Calculated properties

| Crystal | Space group | System | Theory | Remark | Result | observed |
|---|---|---|---|---|---|---|
| MgNiClBr3 | - | two-dimensional crystal | WC | - | magnetization M 0.33 μB/atom | - |
| NiNbS4 | P-6m2, hexagonal | +2.4% biaxial strain in the (0001) plane | vdW-DF-cx | - | V/N 18.5 Å^3/atom | - |
| CsYCdSe3 | Cmcm, orthorhombic | +1.2% shear strain between [010] and [001] | PBEsol | - | calculated bandgap 2.08 eV | CsYCdSe3 (Cmcm): optical gap = 2.54 eV (for light along the 11.1 Å axis, at an unstated temperature, by optical absorption, on a single crystal) |
| Na2HgSn | F-43m, cubic | - | PET-OMAD-S (machine-learned potential) | without LO-TO splitting | maximum zone-center phonon frequency (no LO-TO splitting) 175 cm^-1 | - |
| KNaZn2F6 | Fm-3m | - | LAK | - | CBM effective mass 0.47 m₀ | - |
| InAlO3 | P63/mmc, hexagonal | - | PBEsol | - | harmonic average of the effective mass of holes over crystal directions 1.432 m₀ | - |
| PtPb | P63/mmc, hexagonal | -0.5% biaxial strain in the (10-10) plane | PBEsol | - | c-axis lattice parameter 5.438 Å; calculated density 15.38 g/cm^3; mean nearest-neighbor separation 2.773 Å; minimum first-shell distance around Pt 2.719 Å; first-shell Pt bond distance (max.) 2.831 Å; relative change in the (10-10) interplanar spacing 0.612 % | unstrained PtPb (anti-NiAs type, P63/mmc): a = 4.258, c = 5.467 Å (298 K) |
| ε-Ag3Sn | - | -1.6% uniaxial strain along [001] | PBE | - | calculated bandgap 0.00 eV | unstrained Ag3Sn (Pmmn): band gap = 0 eV (a metal, no gap) |
| ordered Pb2GeSe2Te0.5S0.5 | Amm2, orthorhombic | on the lattice of Pb4Sn2Se4TeS | RPBE | - | harmonic average of the effective mass of holes over crystal directions 0.251 m₀ | - |
| ordered GeS0.5Te0.5 | Cm, monoclinic | -1.2% uniaxial strain along [100] | rev-vdW-DF2 | - | strain energy 0.380 meV atom⁻¹; tension-positive uniaxial stress -0.412 GPa | - |
| MnFe2Ni9 | P4/mmm, tetragonal | +2.25% biaxial strain in the (001) plane | PBEsol | - | relative change in the (001) interplanar spacing -2.589 % | - |
| CoNiGeSi | Pmc21, orthorhombic | - | PBE | - | DOS near EF (about ±0.2 eV) 0.349 states/eV per atom | - |
| TiSiC2 | P3m1, trigonal | -0.8% biaxial strain in the (11-20) plane | MACE-MPA-0 (machine-learned potential) | without LO-TO splitting | maximum zone-center phonon frequency (no LO-TO splitting) 640 cm^-1 | - |
| Mo4GaSe8 | F-43m, cubic | - | PBEsol | doubtful: the smearing may have much effect on the result | spin polarization near EF -20.43 %; largest atomic spin magnetic moment 0.167 μB | - |
| ZnIn2SnO6 | R-3, rhombohedral | - | SevenNet-l3i5 (machine-learned potential) | - | compression modulus 122 GPa | - |
| ordered Cs0.5Na0.5F | R-3m, rhombohedral | +0.5% biaxial strain in the (0001) plane | PET-OMAD-S+D3(BJ) (machine-learned potential) | - | V/N 18.0 Å^3/atom | - |
| HfGe2 | Cmcm | +3% shear strain between [010] and [001] | PBEsol | - | DOS near EF (about ±0.2 eV) 0.256 states/eV per atom; strain energy 3.538 meV atom⁻¹; shear stress σs 2.242 GPa | - |
| cubic K2PtBr6 | Fm-3m | +2.4% shear strain between [110] and [001] | TASK | - | CBM effective mass 0.60 m₀ | - |
| Ba2TiNbO6 | P4/mmm, tetragonal | - | r2SCAN | - | DOS near EF (about ±0.2 eV) 0.218 states/eV per atom | - |
| β-Si3N4 | P63/m | +1% uniaxial strain along [0001] | PBEsol | - | V/N 10.6 Å^3/atom | unstrained Si3N4 (P63/m): volume = 10.39 Å³/atom (200 K, diffraction) |
| KFe2BiAs | I4mm | +0.75% biaxial strain in the (100) plane | WC | - | V/N 21.3 Å^3/atom | - |
| AuSbCl2I2 | P3m1, trigonal | at 3 GPa | r2SCAN | - | DOS near EF (about ±0.2 eV) 0.447 states/eV per atom | - |
| Bi4Sb2Se9 | - | two-dimensional crystal | PBEsol | - | IP 5.58 eV | - |
| BiVS4 | P2/m, monoclinic | -1.5% uniaxial strain along [010] | PBE+D3(BJ) | - | first-shell Bi bond distance (max.) 2.719 Å; average strain perpendicular to the loading direction 0.344 % | - |
| TiWAlC | P-6m2, hexagonal | at 8 GPa | r2SCAN | - | DOS near EF (about ±0.2 eV) 0.521 states/eV per atom | - |
| GaB3N2P2 | P3m1, trigonal | - | GFN1-xTB (tight binding) | - | V/N 13.7 Å^3/atom | - |
| TaW3 | Fm-3m, cubic | - | PBE | - | formation energy -0.09 eV per atom | - |
| ordered W0.25Mo0.75SSe | Pm, monoclinic | - | GFN1-xTB (tight binding) | doubtful: it relaxed to a cell whose proportions differ from the given one's by over 8% | CBM effective mass 1.03 m₀ | - |
| Fe2Ga3Al3 | P2/m | +1.5% biaxial strain in the (001) plane | PBE | doubtful | CBM effective mass 1.00 m₀ | - |
| germanium dioxide | Pa-3, cubic | at 6 GPa | PBE0@PBE | - | calculated bandgap 3.80 eV | GeO2 (rutile, P42/mnm) at ambient pressure: band gap = 4.68 eV |
| alpha-magnesium antimonide | - | - | HSEsol | - | calculated direct gap Eg,dir 1.723 eV | - |
| MoReS3Se | P3m1, trigonal | +1% biaxial strain in the (0001) plane | r²SCAN+SOC | - | calculated bandgap 0.00 eV | - |